## hexagonal yttrium sesquioxide (P-3m1), neutral oxygen vacancy defect (Vac_O) (6-fold site), calculated in a cell of 30 atoms
LDA results
calculated largest energy gap near the Fermi level: 2.493 eV
calculated energy of the lowest unoccupied state relative to the highest occupied state: 1.144 eV
experimental value: undoped Y2O3 (cubic bixbyite, Ia-3): optical gap = 5.71 eV (powder, diffuse reflectance)

## ZrPtS2Se2 (P3m1), neutral Se vacancy (next to 3 Pt), 24-atom cell
LDA results
average DOS within approximately ±0.4 eV of the Fermi level: 0.282 states/eV per atom

## monoclinic W2MoSi6 (C2/m), bismuth incorporated on the silicon sublattice (Bi_Si) (next to 2 Mo, 5 Si and 3 W), substitution level 1/30
PBEsol results
substitution energy: 4.17 eV

## orthorhombic CdZnSiO4 (I212121), neutral zinc-on-silicon antisite defect (Zn_Si), calculated in a cell of 28 atoms
PBEsol results
total spin moment ms of the cell: 2 μ_B
highest spin magnetic moment among all atomic sites: 0.316 μ_B

## orthorhombic NiCuZn2 (Pmmm), palladium incorporated on the nickel sublattice (Pd_Ni), 1-in-8 doping, with -2.4% equibiaxial strain parallel to (010), a {001} plane of the underlying tetragonal lattice
PBEsol results
remark: doubtful: it includes the strain energy of another functional's geometry
substitution energy: -0.43 eV

## TiNiAl4 (Amm2), (010) surface, 7.8 Å film
LDA results
average DOS within approximately ±0.2 eV of the Fermi level: 0.603 states/eV per atom

## tantalum iridium tetratelluride, 2D sheet
PBEsol results
remark: doubtful
work function: 4.41 eV

## trigonal ordered Ta0.5Nb0.5SiC2 (P3m1), gallium incorporated on the silicon sublattice (Ga_Si) (site 1 of 2), substitution level 1/8
PBEsol results
a: 3.213 Å
lattice parameter c: 10.99 Å
average bond length at the dopant site (4 nearest neighbors): 2.044 Å
relative variation of the volume per atom: 1.072 %

## orthorhombic zirconium diarsenide(0 1 0) (Pnma), 3.6-Å-thick slab
PBEsol results
work function: 4.31 eV

## trigonal SnSeTe(11-20) (P3m1), 8.3-Å-thick slab
PBEsol results
surface formation energy: 0.36 J/m²

## Y5Ir3 (P4/ncc), Zr substituting for Y (10-fold site), 1 in 20
r²SCAN results
a: 10.87 Å
lattice parameter c: 6.361 Å
average bond length at the dopant site (10 nearest neighbors): 3.076 Å
relative variation of the volume per atom: -0.753 %

## orthorhombic MgCd2S3(0 1 0) (Imm2), 18.4-Å-thick slab
r²SCAN results
E_vac − E_CBM: 4.16 eV

## triclinic ordered In0.75Ga0.25P (P1), zinc incorporated on the indium sublattice (Zn_In) (site 3 of 3), substitution level 1/12
PBEsol results
remark: doubtful
substitution energy: 0.47 eV

## rhombohedral BiSbSeTe2 (R3m), 2D sheet, N = 3 layers
LDA results
remark: doubtful
valence band maximum below the vacuum level: 5.07 eV

## orthorhombic TiVSi4(1 1 0) (F222), 4.1-Å-thick slab
LDA results
calculated band gap: 0.00 eV

## orthorhombic ordered Ge0.5Si0.5O2(1 1 0) (C2221), 5.1-Å-thick slab
PBE results
calculated minimum direct band gap: 4.154 eV

## In3Ga2As3Sb2 (R3m), (11-20) surface, 4.4 Å film
SCAN results
remark: doubtful: it includes the strain energy of another functional's geometry
surface formation energy: 0.41 J/m²

## orthorhombic TiGeSi(0 1 0) (Fdd2), 6.4-Å-thick slab
LDA results
work function: 4.19 eV

## hexagonal ordered Hf0.5Zr0.5As (P-6m2), antimony incorporated on the arsenic sublattice (Sb_As) (next to 3 Hf and 3 Zr), with 25% antimony
PBE+SOC results
average DOS within approximately ±0.4 eV of the Fermi level: 0.505 states/eV per atom

## trigonal Ti3Ta5C4 (P3m1)
PBEsol results
a: 3.043 Å
lattice parameter c: 19.59 Å

## rhombohedral GeBi2Te4 (R-3m), 2D sheet, N = 2 layers
PBEsol results
valence band maximum below the vacuum level: 4.92 eV

## α-dialuminum trisulfide (P61), neutral oxygen interstitial (O_i), 30-atom supercell, Al-rich conditions
SevenNet-0+D3(BJ) (machine-learned potential) results
defect formation enthalpy ΔHf: -1.12 eV

## alpha-hafnium chloronitride, 2D sheet, 1L
LDA results
calculated minimum direct band gap: 2.155 eV
experimental value: bulk HfNCl (R-3m): smallest direct gap = 4.0 eV (powder, optical spectroscopy)

## monoclinic ordered In0.2Ga0.4Al0.4N (Cm), neutral gallium vacancy defect (Vac_Ga) (site 2 of 2), calculated in a cell of 30 atoms
PBE results
calculated largest energy gap near the Fermi level: 1.055 eV
calculated energy of the lowest unoccupied state relative to the highest occupied state: 0.372 eV

## rhombohedral CdPtF6 (R-3), neutral fluorine vacancy defect (Vac_F), 32 atoms per supercell, pure elements as reference
PBEsol results
defect formation enthalpy ΔHf: 3.49 eV

## MgCd2Te3 (P3m1), (11-20) surface, 4.7 Å film
PBE results
valence band maximum below the vacuum level: 5.59 eV

## monoclinic ordered Cd0.25Hg0.25Zn0.5S(0 1 0) (Cm), 9.9-Å-thick slab
PBEsol results
average distance from each atom to its closest neighbor: 2.340 Å
distance between the top and bottom atomic planes of the slab: 8.543 Å
shortest interatomic contact: 2.243 Å

## orthorhombic PdNiSi2(0 1 0) (Pmn21), 16.1-Å-thick slab
r²SCAN results
work function: 4.87 eV

## trigonal ordered Ga0.5Al0.5Sb0.25As0.75 (P3m1)
PBEsol results
mass per unit volume: 4.624 g/cc
average distance from each atom to its closest neighbor: 2.481 Å
a: 4.082 Å
lattice parameter c: 13.44 Å
average distance from Sb to its 4 nearest neighbors: 2.596 Å
average distance from As to its 4 nearest neighbors: 2.479 Å

## Fe3NiSi2 (Amm2)
PBE results
magnetization M: 0.83 μ_B/atom

## MgPbSeTe (R3m), neutral Cu interstitial, 28-atom cell
PBE results
largest displacement of a host atom: 0.366 Å

## rhombohedral KTiSe2(11-20) (R3m), 5.6-Å-thick slab
LDA results
work function: 3.35 eV